crystal	symmetry	system	measured	functional	volume per atom [Å³ per atom]
CoAgSb6	R-3, #148	-	-	r2SCAN	24.7
Sr2RuS4	I4/mmm	at 4 GPa	-	revTPSS	21.6
Ta2HfS2Se4	P3m1, #156	at 4 gigapascals	-	r²SCAN+D3(BJ)	21.0
Au3AgSn3	Cm, #8	biaxial ε∥ = +0.5%, (100) plane	-	r2SCAN	22.3
Ba2Ru2AsPF2	Imma, #74	-	-	vdW-DF3-opt2	20.0
HgBr2	Cmc21, #36	at 3 gigapascals	HgBr2 (Cmc21) at ambient pressure: volume = 32.73 Å³/atom (diffraction)	SevenNet-l3i5+D3(BJ) (machine-learned potential)	26.7
Al2TaNbO8	Cm	-2% biaxial strain in the (100) plane	-	SevenNet-0+D3(BJ) (machine-learned potential)	11.7
MgSc2ZrO6	R3, #146	-	-	AM05	11.6
PbCd2ZnSe4	Cm, #8	biaxial ε∥ = +1.6%, (010) plane	-	HSE06	29.7
RuFeCoGa	F-43m, #216	-	-	HISS	12.7
LuAg5	C2/m, #12	-	-	HSE06	19.2
Au2AlBSe4	I-4, #82	-	-	r²SCAN-L	21.9